formula; space group; system; method; remark; result; measured
TiMoCoNi; F-43m; -; EAM (force field); without LO-TO splitting; top zone-centre optical mode 276 1/cm; -
orthorhombic LiNiSiO4; Imma; -; PBE+U; -; enthalpy of formation -2.25 eV/atom; -
tetragonal K2Na2OCl2; I4/mmm; -; HSE06@PBE; -; theoretical smallest direct gap 2.708 eV; -
La4Ti3O12; R-3; -1.5% biaxial strain in the (0001) plane; CHGNet 0.3.0+D3(BJ) (machine-learned potential); -; V/N 12.0 A^3/atom; unstrained La4Ti3O12 (R-3): volume 12.33 Å³/atom (diffraction)
orthorhombic Ba3Ti2SnO9; Pmm2; ε_[010] = +4.5%, uniaxial; rigid-ion Morse (force field); doubtful; V/N 13.5 A^3/atom; -
cubic perovskite strontium hafnium oxide; -; -; vdW-DF; -; V/N 14.6 A^3/atom; -
SnSSe; -; nanosheet; GGA-PBE; -; EA 5.14 eV; -
alpha-Sn; Fd-3m; -; GGA-PBEsol; -; V/N 34.9 A^3/atom; volume 34.19 Å³/atom (diffraction)
monoclinic Pt3CoSi4; P21/m; -; LDA; -; V/N 13.8 A^3/atom; -
tetragonal Ga3AsSb2; I-4m2; ε_[001] = -1.2%, uniaxial; GGA-PBEsol; -; "elastic strain energy 0.734 meV atom⁻¹; applied uniaxial stress (σ > 0 for tension) -0.682 GPa"; -
rhombohedral PtCoFe6; R-3m; -; GGA-PBEsol; -; V/N 11.8 A^3/atom; -
monoclinic MgCrFeO4; C2/c; -; PBE+U; -; maximum site-projected spin moment 4.300 μ_B; -
tetragonal Co6Al2C; P4/mmm; -; r²SCAN; doubtful: it includes the strain energy of another functional's geometry; enthalpy of formation -0.13 eV/atom; -
In2TeSe; R3m; -; PET-OMAD-S+D3(BJ) (machine-learned potential); -; V/N 30.0 A^3/atom; -
monoclinic SiCl3; C2/m; -; r2SCAN+D3(BJ); -; lowest ω_opt(Γ) (< 0 if imaginary) 28.86 1/cm; -
tetragonal Nb2SiC; P4/mmm; ε_biax = -1% in the (001) plane; GGA-PBE; -; V/N 13.9 A^3/atom; -
cubic PtTi; Pm-3m; lattice parameters set to NiTi values; WC; -; "density of states N(E) averaged over approximately EF ± 0.2 eV 1.219 states/eV per atom; Fermi velocity averaged over the Fermi surface 4.601 10⁵ m/s"; -
trigonal ordered ZnS0.625Se0.375; P3m1; ε_[1-100] = -1%, uniaxial; r²SCAN; -; V/N 20.6 A^3/atom; -
monoclinic Y2GeO5 (yttrium oxyorthogermanate); C2/c; ε_biax = -0.8% in the (001) plane; GGA-PBE; -; "maximum first-shell Ge–neighbour separation r_max 1.782 Å; strain perpendicular to the (001) plane 1.041 %"; -
TiV2RuO6; R3; -; PW91; -; net magnetic moment μ 0.40 μB/atom; -
orthorhombic HfTiSi2O8; Immm; -; SevenNet-0 (machine-learned potential); -; V/N 9.8 A^3/atom; -
monoclinic Y3Ga2Al3N8; Pm; -; SCAN; -; V/N 13.1 A^3/atom; -
monoclinic Ge2SiN4; P21/m; ε_biax = +1.5% in the (001) plane; GGA-PBEsol; -; "a-axis length 7.997 Å; lattice parameter b 3.067 Å; lattice constant c 7.872 Å; mass density 4.567 g/cm3; mean nearest-neighbor separation 1.786 Å; shortest N nearest-neighbour distance 1.732 Å"; -
hexagonal ZrB2 (zirconium boride); P6/mmm; lattice parameters set to TaB2 values; PET-OMat-S (machine-learned potential); -; lowest ω_opt(Γ) (< 0 if imaginary) 537.4 1/cm; -
trigonal Co3Ni5Ge2Si2; P3m1; -; PET-OMat-S (machine-learned potential); -; bulk elastic modulus 197 GPa; -
tetragonal ordered W0.75Mo0.25O3; I4mm; ε_biax = +1.2% in the (001) plane; PW91; doubtful: the gap is so narrow that the bands may be inverted; average electron effective mass 0.22 m₀; -
trigonal ZrSSe; P-3m1; -; PBE+D3(BJ); -; C44 13.57 GPa; -
rutile tungsten(IV) oxide; P42/mnm; -; GGA-PBE; -; V/N 11.1 A^3/atom; WO2 (P21/c): volume 11.09 Å³/atom (diffraction)
rhombohedral CdPbSTe; R3m; -; TPSS; -; V/N 36.2 A^3/atom; -
KCu2NbSe4; Ama2; -0.8% biaxial strain in the (001) plane; GGA-PBE; doubtful; orientationally averaged effective hole mass (harmonic average) 1.071 m₀; -
trigonal Rb2CuSbCl6; P-3m1; under 6 GPa; GGA-PBEsol; -; volumetric strain -17.06 %; -
trigonal GaAl2P3; P3m1; ε_biax = -2.4% in the (0001) plane; r²SCAN; -; "orientationally averaged effective hole mass (harmonic average) 0.312 m₀; elastic strain energy 15.59 meV atom⁻¹; mean in-plane stress (negative in compression) -5.260 GPa"; -